According to GGA-PBEsol, a 2D sheet of H₂MnO₂ has a largest spin moment on one atom of 4.485 μB.
According to GGA-PBEsol, a neutral N-site vacancy (VN) in cubic Ge₃N₄ (space group I4̄3d) (28-atom cell) has a largest spin moment on one atom of 0.068 μB.
At the GGA-PBE level, orthorhombic Ni₂CoMn(110) surface (space group Pmmm) (4.1 Å film) shows a largest spin moment on one atom of 3.632 μB.
According to GGA-PBEsol, an In-for-Ti substitution (InTi) in rhombohedral TiBaO₃ (space group R3m) (1 in 7) has a largest spin moment on one atom of 0.059 μB.
According to r²SCAN, cubic CeB₆ (space group Pm3̄m) has a largest spin moment on one atom of 0.835 μB. Experimentally, it has an ordered moment of 0.7 μB (CaB6 type, for Ce, 1.3 K).
According to HSE, Cu substituting for Cd in CdHgSTe (space group R3m) (1 in 7) has a largest spin moment on one atom of 0.214 μB.
According to PBE+D3(BJ), neutral Zn on the S site (ZnS) in tetragonal ordered ZnS₀.₅Se₀.₅ (space group P4̄m2) (32-atom cell) has a largest spin moment on one atom of 0.629 μB.
At the vdW-DF-C09 level, monoclinic CuNa₂F₄ (space group P2₁/c) shows a largest spin moment on one atom of 0.667 μB.
According to HSE, a neutral In-site vacancy (VIn) in rhombohedral AlInPSb (space group R3m) (28-atom cell) has a largest spin moment on one atom of 0.354 μB.
At the HSE level, a 2D sheet of monoclinic SnVS₄ (space group C2/m) (1 layer) shows a largest spin moment on one atom of 1.160 μB.
According to r²SCAN, monoclinic Al₁₂In₆CN₁₇ (space group Cm) has a largest spin moment on one atom of 0.341 μB.
According to GGA-PBEsol, cubic AlCoMn₂ (space group F4̄3m) (remark: doubtful) has a largest spin moment on one atom of 2.377 μB.
At the GGA-PBEsol level, monoclinic Ta₂YNdO₈ (space group P2) shows a largest spin moment on one atom of 2.805 μB and an energy of mixing from NdTaO4 and YTaO4 in the P2/c structure of 4.187 meV/atom.
According to r²SCAN, tetragonal NbCrO₄(100) surface (space group I4̄m2) (7.7 Å film) has a largest spin moment on one atom of 2.716 μB.
According to r²SCAN, FeCuCo2Mn2Ni2 (space group P4mm) has a largest spin moment on one atom of 3.463 μB.
At the SCAN level, CuCrS2 (space group R3m) shows a largest spin moment on one atom of 2.922 μB. In the lab, it shows an ordered moment of 2.37 μB (for Cr, by neutron diffraction).